Formula & Space group & System & Theory & Remark & Result & experiment \\
\hline
ZrTiAg & I4mm & +1% uniaxial strain along [100] & r2SCAN meta-GGA & - & lowest q = 0 optical phonon frequency ν_opt (minus sign if imaginary) 122.3 cm⁻¹ & - \\
Ga4Si3GeTe4 & Cm & - & vdW-DF & - & volume 30 Å3/atom & - \\
Ti4ZnInN2 & P-6m2 & - & HSE06 hybrid DFT & - & volume 14 Å3/atom & - \\
Ba2Al3Ge & P-6m2 & - & SevenNet-0 (machine-learned potential) & - & VRH shear modulus G 11.54 GPa; E_VRH 30.93 GPa; second-order elastic constant C11 53.08 GPa; second-order elastic constant C12 30.99 GPa; second-order elastic constant C13 21.21 GPa; second-order elastic constant C33 42.34 GPa & - \\
Li6TeO6 & R-3 & - & MACE-MPA-0 (machine-learned potential) & - & volume 9 Å3/atom & volume 9.70 Å³/atom (diffraction) \\
Sn4TiS4Se6 & P3m1 & - & MGGAC & doubtful & CBM effective mass 0.53 m0 & - \\
Sc2S2Se & Immm & - & DFT-LDA & - & harmonic average of the effective mass of holes over crystal directions 0.293 m0; VRH shear modulus G 38.99 GPa; E_VRH 96.96 GPa; VRH Poisson's ratio 0.243; polycrystalline longitudinal elastic wave velocity vl 5.614 km/s & - \\
Ca6SnPbNF & F-43m & - & mBEEF & - & harmonic average of the effective mass of holes over crystal directions 0.107 m0; energy relative to the composition-weighted average of Ca6Pb2NF and Ca6Sn2NF in their Fm-3m forms 0.724 meV per atom & - \\
Ba2LaSbO6 & Fm-3m & - & GGA-PBEsol & - & lowest q = 0 optical phonon frequency ν_opt (minus sign if imaginary) -123.2 cm⁻¹; mean clamped-ion dielectric constant 4.389; n_avg (long-wavelength limit, mean over directions) 2.095; ne − no 0.000 & - \\
MgGeO3 & R32 & - & r²SCAN+D3(BJ)-ATM & - & CBM effective mass 0.33 m0 & - \\
Pb3SeTe2 & P-3m1 & - & WC & - & volume 32 Å3/atom & - \\
intermetallic VFeCoGa & F-43m & +0.8% (001) biaxial strain & GGA-PBEsol & - & lowest q = 0 optical phonon frequency ν_opt (minus sign if imaginary) 206.0 cm⁻¹ & - \\